DFT results

compound, space group, theory, K_0 [GPa], lab value
Gd3InO6, "R-3, rhombohedral", r2SCAN meta-GGA, 147, -
Ga2AlAsTe3, Cm, r2SCAN+rVV10, 44, -
Cu2SiSe3, "Cc, monoclinic", r2SCAN meta-GGA, 72, -
YHf3N4, "P63/mmc, hexagonal", r2SCAN meta-GGA, 242, -
DyNiZn, P-62m, r2SCAN meta-GGA, 97, -
YBiTe3, "R3m, rhombohedral", r2SCAN+rVV10, 30, -
Ti4AlBi2, I4/mcm, r2SCAN meta-GGA, 84, -
YTh2Si2, "P4/mbm, tetragonal", r2SCAN meta-GGA, 90, -
Ba2MgSeO6, "Fm-3m, cubic", r2SCAN meta-GGA, 131, -
Zr2Al3C4, "P63/mmc, hexagonal", r2SCAN meta-GGA, 201, Zr2Al3C4 (P63mc): bulk modulus 195 GPa (ceramic)
Hf2S3, "C2/m, monoclinic", r2SCAN meta-GGA, 91, -
ThMoC2, "Pnma, orthorhombic", r2SCAN meta-GGA, 221, -
Li4Pt3Si, "R32, rhombohedral", r2SCAN meta-GGA, 96, -
SrInBi2, "P4/mmm, tetragonal", r2SCAN+rVV10, 43, -
ZnGa2SiP4, "I-42m, tetragonal", r2SCAN meta-GGA, 91, -
Ca2BeN2, "C2/m, monoclinic", r2SCAN meta-GGA, 71, -
pyrochlore La2Hf2O7, -, r2SCAN meta-GGA, 176, -
Ta6AlSb, "Pm-3, cubic", GGA-PBEsol, 195, -
MgZnSe2, "I-42d, tetragonal", r2SCAN meta-GGA, 57, -
AlZr4N3, P63/mmc, r2SCAN meta-GGA, 190, -
Ti3WMo2B4, Amm2, r2SCAN meta-GGA, 259, -
LiSi3P3, Pmc21, r2SCAN meta-GGA, 35, -
BaFeO3, "Pm-3m, cubic", GGA-PBEsol, 161, bulk modulus 120 GPa (powder X-ray diffraction in a diamond-anvil cell to 50 GPa)
Lu2Co2Cl, "P63/mmc, hexagonal", r2SCAN meta-GGA, 56, -
LiCuTe, F-43m, r2SCAN meta-GGA, 58, -
ScCuSi, "Pnma, orthorhombic", r2SCAN meta-GGA, 121, -
3C-SiC, F-43m, r2SCAN meta-GGA, 227, "bulk modulus 227 GPa (3C, Raman)"
Cu2ZnSnSe2S2, "Fmm2, orthorhombic", r2SCAN meta-GGA, 70, -
Mn3Ge5, "P-4n2, tetragonal", r2SCAN meta-GGA, 69, -
glaserite-type K3Na(SeO4)2, -, r2SCAN meta-GGA, 34, -
LaIr2, Fd-3m, r2SCAN meta-GGA, 187, -
Ni5Al3, "Cmmm, orthorhombic", r2SCAN meta-GGA, 188, -